{"formula": "ordered In0.375Ga0.375Al0.25As", "sg": "#156", "case": "Si_Ga center (site 2 of 3), 1 in every 9 substituted", "xc": "PBE", "remark": "doubtful", "total spin moment ms of the cell [μ_B]": 0.103, "largest local magnetic moment (spin contribution) [μ_B]": 0.013}
{"formula": "ordered InSe0.5S0.5", "sg": "#160", "case": "2D form, 3-layer stack", "xc": "BLYP+D3(BJ)", "remark": "doubtful", "electron affinity (EA) [eV]": 4.96}
{"formula": "IrNiGe2", "sg": "#31", "case": "(100) face, 5.4-Å-thick slab", "xc": "revPBE", "vacuum work function [eV]": 4.32}
{"formula": "ordered SnSi1.5Ge0.5C2", "sg": "#156", "case": "(11-20) face, 5.2-Å-thick slab", "xc": "PBE", "mean nearest-neighbour (NN) spacing [Å]": 1.956, "slab thickness d between the centres of the outermost atoms [Å]": 4.876, "shortest interatomic distance [Å]": 1.564}
{"formula": "MoSeTe", "sg": "#62", "case": "2D form, 3-layer stack", "xc": "HSE06", "calculated bandgap energy [eV]": 1.48}
{"formula": "alpha-cristobalite SiO2", "sg": "P41212", "case": "(001) surface, 5.3 Å film", "xc": "HSE06", "calculated smallest valence-to-conduction band gap at the same k-point [eV]": 4.972, "measured": "bulk SiO2 (P42/mnm): optical gap 8.75 eV (single crystal, 290 K, optical absorption threshold)"}
{"formula": "ordered Sc0.5Al0.5N", "sg": "#156", "case": "(11-20) face, 5.0-Å-thick slab", "xc": "LDA", "remark": "doubtful: it includes the strain energy of another functional's geometry", "γ_surf [J m⁻²]": 1.87}
{"formula": "MnCoPtNi", "case": "slab model of the (110) surface, about 8 Å thick, orientation given in the ordered crystal's axes, with tungsten in place of the outermost manganese", "xc": "PBE", "magnetic moment per atom [Bohr magnetons per atom]": 0.79}
{"formula": "CaF2-type PtGa2", "case": "Co_Pt center, 1 in every 8 substituted", "xc": "r2SCAN", "remark": "doubtful", "density of states within about 0.4 eV of the Fermi energy [states/eV per atom]": 0.431}
{"formula": "AgZr2", "sg": "#139", "xc": "PBE", "density of states within about 0.2 eV of the Fermi energy [states/eV per atom]": 0.629, "mean Fermi velocity ⟨vF⟩ [10⁵ m/s]": 4.060}
{"formula": "TiTaSi4", "sg": "#38", "case": "(010) face, 5.3-Å-thick slab", "xc": "r2SCAN", "mean nearest-neighbour (NN) spacing [Å]": 2.477, "slab thickness d between the centres of the outermost atoms [Å]": 3.794, "shortest interatomic distance [Å]": 2.347}
{"formula": "ordered Sn0.5Si0.5O2", "sg": "#14", "xc": "WC", "calculated bandgap energy [eV]": 1.89}
{"formula": "TiNbRu4Al2", "sg": "#166", "case": "(10-10) face, 3.7-Å-thick slab", "xc": "WC", "vacuum work function [eV]": 3.98}
{"formula": "SnP", "sg": "#164", "case": "Pb_Sn center, 1 in every 18 substituted", "xc": "rev-vdW-DF2", "remark": "doubtful: it includes the strain energy of another functional's geometry", "substitutional energy [eV]": 0.26}
{"formula": "ZrSnS4", "sg": "#10", "case": "2D form, 2-layer stack", "xc": "optB88-vdW", "remark": "doubtful: the gap is so narrow that the bands may be crossed or inverted", "calculated smallest valence-to-conduction band gap at the same k-point [eV]": 0.807}
{"formula": "Nb6AlIn", "sg": "Pm-3", "xc": "SCAN", "density of states within about 0.4 eV of the Fermi energy [states/eV per atom]": 1.156}
{"formula": "GaBAl4N6", "sg": "#8", "xc": "PBE+D3", "calculated bandgap energy [eV]": 3.73}
{"formula": "Sr2CaGa3Ge3H3", "sg": "#146", "xc": "PBEsol", "mh* (harmonic average over directions) [mₑ]": 0.194, "G_VRH [GPa]": 42.60, "polycrystalline Young's modulus (Hill) [GPa]": 101.0, "largest normal-mode wavenumber at the simulation cell's Brillouin-zone center [cm^-1]": 1158, "energy relative to the composition-weighted average of CaGaGeH and SrGaGeH in their P3m1 forms [meV/atom]": 1.389, "ν_VRH": 0.185}
{"formula": "vacancy-ordered double perovskite Rb2SnCl6", "sg": "#225", "xc": "MS2", "calculated bandgap energy [eV]": 3.04, "measured": "optical gap 4.42 eV (powder, diffuse reflectance)"}
{"formula": "ordered Sn0.5Ge0.5Sb2Te4", "sg": "#8", "case": "2D form, 1L", "xc": "PBE+D3(BJ)", "remark": "doubtful", "ionization potential (IP) [eV]": 4.95}
{"formula": "Sc2Ge2Se5", "sg": "#164", "case": "2D form, 1L", "xc": "HSE06", "ionization potential (IP) [eV]": 6.07}
{"formula": "Y2Sc3N5", "sg": "#12", "xc": "PET-MAD-S 1.6 (machine-learned potential)", "formation energy per atom [eV/atom]": -2.08}
{"formula": "Pb3C2Ge", "sg": "#156", "case": "(11-20) face, 6.0-Å-thick slab", "xc": "PBEsol", "vacuum work function [eV]": 3.63}
{"formula": "ordered Sc0.75In0.125Ga0.125N", "sg": "#71", "xc": "PBEsol", "remark": "doubtful: it includes the strain energy of another functional's geometry", "energy relative to the composition-weighted average of Sc3InN4 and Sc3GaN4 in their Cmmm forms [meV/atom]": 7.187}